DFT results

| crystal | space group | system | method | result | experiment |
|---|---|---|---|---|---|
| hexagonal La25Ti | P63/m, #176 | - | r2SCAN | largest atomic moment 2.15 μB; magnetisation 0.00 T; size of the spin polarisation at Fermi level 0.00 %; lead of parallel spins over the best other order -265 meV per magnetic atom | - |
| alpha-LiGaO2 | R-3m, #166 | - | r2SCAN | electronic permittivity by r2SCAN 3.46 | LiGaO2 (Pna21): electronic permittivity = 3.05 (along a) |
| triclinic CaYSi2Te6 | P-1, #2 | (100) face | r2SCAN+rVV10 | work function 5.30 eV | - |
| triclinic Y7TiGeW7O32 | P1, #1 | - | r2SCAN+U | volume 12.4 Å³ per atom | - |
| tetragonal ZnBeTe2 | P-4m2, #115 | - | r2SCAN+rVV10 | shear modulus 32 GPa; Young's modulus 81 GPa | - |
| triclinic Li4Ge(C6H4O2N)(C6H4O3N)3·4H2O | P1, #1 | - | r2SCAN+D4 | bulk modulus 20 GPa | - |
| rhombohedral MgGe(SO4)3 | R3c, #161 | - | HSE06 | computed band gap 4.85 eV | - |
| rhombohedral Al4V7O16 | R-3m, #166 | - | r2SCAN | shear modulus 79 GPa; Young's modulus 208 GPa | - |
| orthorhombic BaSrGe3 | Cmcm, #63 | - | r2SCAN | shear modulus 20 GPa; Young's modulus 51 GPa | - |
| Ni8Zn3Ga3Sn10 | R3m | (0001) surface, slab: large | RPBE | adsorption energy of H by RPBE 0.24 eV; adsorption energy of CO by RPBE -0.53 eV; adsorption energy of H less that of CO by RPBE 0.77 eV | - |
| orthorhombic LaWN3 | Pca21, #29 | - | HSE06 | volume 12.8 Å³ per atom | - |
| tetragonal Nd4As3Se | I4/mmm, #139 | - | r2SCAN+rVV10 | density 6.79 g/cm³; energy above competing phases 2 meV/atom; states at Fermi level 0.22 per eV per atom | - |
| cubic Cr2TiO8 | P213, #198 | - | r2SCAN+rVV10 | shear modulus 28 GPa; Young's modulus 76 GPa | - |
| rhombohedral CuGaAl | R-3m, #166 | - | r2SCAN | shear modulus 45.9 GPa; Young's modulus 120 GPa | - |
| Y3IrC | Pnma | - | r2SCAN | density 7.29 g/cm³; energy above competing phases 64 meV/atom; cohesive energy 6.01 eV/atom; states at Fermi level 0.54 per eV per atom | - |
| 4H-GaAs | - | (11-20) face | LDA | ionization potential 5.21 eV | GaAs (F-43m): ionisation energy = 5.5 eV (photoemission threshold) |
| tetragonal Sc4ZrN5 | I4/m, #87 | - | r2SCAN+rVV10 | density 4.96 g/cm³; energy above competing phases -1 meV/atom; cohesive energy 6.92 eV/atom; states at Fermi level 0.14 per eV per atom | - |
| orthorhombic LiTi2N3 | Fddd, #70 | (102) face | r2SCAN | surface energy 1.39 J/m² | - |
| triclinic CuSi2O5 | P-1, #2 | - | r2SCAN+U+rVV10 | exfoliation energy 14.1 meV/Å²; exfoliation energy without the dispersion term 3.1 meV/Å² | - |
| monoclinic HgF2·H2O | P21, #4 | - | r2SCAN+rVV10 | shear modulus 14 GPa; Young's modulus 39 GPa | - |
| alpha-GeTe | - | - | r2SCAN+rVV10 | volume 27.2 Å³ per atom | GeTe (Fm-3m): volume = 27.27 Å³/atom (diffraction) |
| hexagonal RaTiO3 | P63/mmc, #194 | (10-10) face | r2SCAN+rVV10 | surface energy 1.55 J/m² | - |
| orthorhombic La3CuS5 | Pnma, #62 | neutral S vacancy | r2SCAN | change of the net moment by a vacancy 0.00 μB | - |
| KAcTe2 | R-3m | Sb on Te's site | r2SCAN+rVV10, against HSE06's band edges | defect's donor level, below the conduction-band bottom 2.33 eV; dopant acceptor level above the valence-band top 1.11 eV; defect's deepest level, from the nearer band edge 1.11 eV | - |